Calculated properties

Within PBE+U, tetragonal Ba1 Eu2 Ge16 Rh4 in I4/mmm, tetragonal is found to have a volume of 20.8 Å³ per atom. Within AM05, cubic I1 O4 Rb1 in F-43m, cubic (at 1.5 GPa) is found to have a volume of 22.5 Å³ per atom. Experiment gives I1 O4 Rb1 (I41/a) at ambient pressure a volume of 19.04 Å³/atom (diffraction).